DFT results

crystal; space group; functional; result; experiment
Na5PuO5; C2/m; r²SCAN; "density of states effective mass for electrons 23 m₀; CB effective density of states at 300 K 2.7e+21 per cm³; spacing of the two lowest conduction bands in the spin channel of the CBM 0.43 eV; hole effective mass mp* 36 m₀; valence-band density-of-states effective mass 19 m₀; 300 K effective density of valence-band states NV 2.1e+21 per cm³"; -
SrYb2(PO4)2·2H2O; No. 12; r²SCAN; "percentage of solar radiation absorbed by an opaque slab 92 %; T_lum (film thickness 10 nm) 92 %; width of the hyperbolic frequency range 0.00 eV; mean imaginary dielectric constant ε₂ due to interband transitions at wavelengths of 800 to 2500 nm 1.1"; -
beta-quartz SiO2; -; r2SCAN shifted to the HSE06 gap; "photon energy hν at the 1 per micron onset of direct absorption 9.23 eV; theoretical energy difference ΔE (absorption onset minus band gap) 1.73 eV; photon energy hν at the 10 per micron onset of direct absorption 9.54 eV; direct-transition absorption coefficient α(589 nm) 0.00 per μm; maximum theoretical PV efficiency for a 0.5-micrometer-thick absorber (direct absorption only) 0.0 %"; -
Y2Cu2O2TeSe; No. 99; r²SCAN; "E_above_hull 67 meV/atom; atomization energy per atom 5.41 eV/atom; crystallographic density Dx 6.46 g cm⁻³; formation energy E_f calculated with spin–orbit coupling (SOC) -2.095 eV/atom"; -
TaW2Mo; F-43m; r²SCAN; "unscreened Drude plasma energy 7.07 eV; lowest-energy plasmon 15.36 eV; negative of the ratio of the real to the imaginary part of the permittivity at 633 nm 0.17; percentage of solar radiation absorbed by an opaque slab 36 %; T_lum (film thickness 10 nm) 21 %; mean imaginary dielectric constant ε₂ due to interband transitions at wavelengths of 800 to 2500 nm 35"; -
zinc iridium telluride (ZnIr2Te4); No. 227; HSE06; "theoretical Eg^dir 1.40 eV; theoretical fundamental gap including spin–orbit effects 0.69 eV; theoretical min. direct gap (incl. SOC) 1.12 eV"; -
YRh2Al2 intermetallic; No. 129; r²SCAN; "mean Bader basin volume V_Bader of Y 15.5 Å³; mean Bader basin volume V_Bader of Rh 28.7 Å³; mean Bader basin volume V_Bader of Al 7.8 Å³"; -
barium silver vanadium sulfide (BaAgVS4); No. 11; r2SCAN+SOC; "VB spin splitting 0.00 meV; α (VB spin splitting) 0.00 eV Å; energy separation of the spin-split conduction bands 0.00 meV; conduction-band spin-splitting coefficient α 0.00 eV Å"; -
cesium iron fluoride (Cs4Fe3F10); No. 64; HSE06; theoretical electronic band gap 3.78 eV; -
yttrium bismuth sulfide (YBi4S7); No. 8; r2SCAN+rVV10; "mean Bader basin volume V_Bader of Y 14.7 Å³; mean Bader basin volume V_Bader of Bi 23.5 Å³; mean Bader basin volume V_Bader of S 28.4 Å³"; -
CaZrAl4 intermetallic; No. 216; r²SCAN; "4d-projected electron count per Zr site in the occupied bands 3.2; zirconium 4d band centre (filled states only, Fermi level at zero) -1.41 eV; 3p-projected electron count per Al site in the occupied bands 2.4; aluminum 3p band centre (filled states only, Fermi level at zero) -3.09 eV"; -
barium tin vanadium oxide (BaSnV2O8); No. 12; r2SCAN shifted to the HSE06 gap; "refractive index na at 589 nm 1.90; n (E ∥ b, λ = 589 nm) 1.92; refractive index along the c axis at 589 nm 2.00"; -
yttrium cobalt nickel silicide (YCoNiSi2); No. 119; r²SCAN; "Vzz(Y) -1.53 ×10²¹ V/m²; EFG asymmetry (Y) 0.00; Vzz(Co) -3.03 ×10²¹ V/m²; EFG asymmetry (Co) 0.00; magnitude of e²qQ/h at the Co site 30.7 MHz; frequency of the uppermost Co NQR line 6.59 MHz"; -
zinc indium antimonide (Zn3InSb3); No. 148; r2SCAN+rVV10; "3d-projected electron count per Zn site in the occupied bands 10; zinc 3d band centre (filled states only, Fermi level at zero) -7.49 eV; 5s-projected electron count per In site in the occupied bands 1.4; indium 5s band centre (filled states only, Fermi level at zero) -4.95 eV; 5p-projected electron count per In site in the occupied bands 1.7; 5s-projected electron count per Sb site in the occupied bands 1.7"; -
NiIr3 intermetallic; No. 139; r²SCAN; heat of formation 0.01 eV/atom; -
Cu2MoO4(SeO3); No. 14; r2SCAN+rVV10; bulk modulus 63 GPa; -
NbVCTe2; No. 156; r2SCAN+rVV10; "unscreened Drude plasma energy 1.99 eV; smallest eigenvalue of the unscreened plasma frequency tensor 0.81 eV; lowest-energy plasmon 19.67 eV; percentage of solar radiation absorbed by an opaque slab 50 %; T_lum (film thickness 10 nm) 26 %; width of the hyperbolic frequency range 0.00 eV"; -
scandium ruthenium carbide (Sc3RuC4); No. 71; r²SCAN; "44 component of the elastic stiffness tensor in Voigt notation 138 GPa; 55 component of the elastic stiffness tensor in Voigt notation 118 GPa; 66 component of the elastic stiffness tensor in Voigt notation 136 GPa"; -
BaSrMnCu2As2O2; No. 107; HSE06; theoretical electronic band gap 0.00 eV; -
K3Au3Sb2; R-3m; r2SCAN+rVV10; "Au–Sb nearest-neighbor distance 2.68 Å; nearest-neighbour spacing d(K–K) 3.43 Å; K–Sb nearest-neighbor distance 3.46 Å"; -
palladium aluminum telluride (PdAlTe4); No. 12; r2SCAN+rVV10; "unscreened Drude plasma energy 3.70 eV; smallest eigenvalue of the unscreened plasma frequency tensor 2.66 eV; lowest-energy plasmon 17.27 eV; negative of the ratio of the real to the imaginary part of the permittivity at 633 nm 0.62; percentage of solar radiation absorbed by an opaque slab 38 %; T_lum (film thickness 10 nm) 30 %"; -
Ca4IrCu intermetallic; No. 15; r²SCAN; "ratio of absorption cross-section to particle volume for a small sphere suspended in water at wavelengths of 400 to 700 nm 34 μm²/μm³; ratio of absorption cross-section to particle volume for a small sphere suspended in water at wavelengths of 700 to 1350 nm 6.6 μm²/μm³"; -
Sc3Pd4Sn4 intermetallic; No. 71; r²SCAN; "mean Bader basin volume V_Bader of Sc 12.7 Å³; mean Bader basin volume V_Bader of Pd 21.1 Å³; mean Bader basin volume V_Bader of Sn 24.7 Å³"; -
protactinium plutonium sulfide (Pa2PuS6); No. 12; r2SCAN+rVV10; heat of formation -1.82 eV/atom; -
Rb2CdPuSe4; P2/m; r2SCAN+rVV10; atomic volume 29.8 Å³/atom; -
FeNi3Pt2 intermetallic; No. 69; r²SCAN; "magnitude of the Fe spin magnetic moment with spin-orbit coupling 3.23 μ_B; magnitude of the Ni spin magnetic moment with spin-orbit coupling 0.84 μ_B; magnitude of the Pt spin magnetic moment with spin-orbit coupling 0.34 μ_B; net spin magnetic moment including spin–orbit interaction 6.13 μB per formula unit"; -
strontium iridium germanide (Sr2IrGe); No. 38; r²SCAN; "Fermi-level DOS projected onto Sr 4d orbitals (per eV per Sr atom) 0.30; Fermi-level DOS projected onto Ir 5d orbitals (per eV per Ir atom) 0.52; Fermi-level DOS projected onto Ge 4s orbitals (per eV per Ge atom) 0.013; Fermi-level DOS projected onto Ge 4p orbitals (per eV per Ge atom) 0.51"; -
orthorhombic Gd2TiO5; -; r²SCAN; "2p-projected electron count per O site in the occupied bands 4.9; centroid of the occupied O 2p PDOS (E_VBM = 0) -2.02 eV"; -
HgGaAlTe2Se2; No. 5; r2SCAN+rVV10; effective mass of electrons 0.19 m₀; -
ZrCuAu2 intermetallic; No. 59; r²SCAN; electronic density of states N(EF) with SO coupling 0.41 per eV per atom; -
Li6PS5I; Cc; r2SCAN+SOC; r²SCAN bandgap including SOC 2.63 eV; Li6PS5I (F-43m): band gap = 3.91 eV (powder, UV-vis diffuse reflectance)
BaRhIn6 intermetallic; No. 123; r²SCAN; "Im ε_inter at ħω = 0.5 eV 60; Im ε_inter at ħω = 0.75 eV 46; Im ε_inter at ħω = 1 eV 28; Im ε_inter at ħω = 1.25 eV 24; Im ε_inter at ħω = 1.5 eV 20; Im ε_inter at ħω = 2 eV 20"; -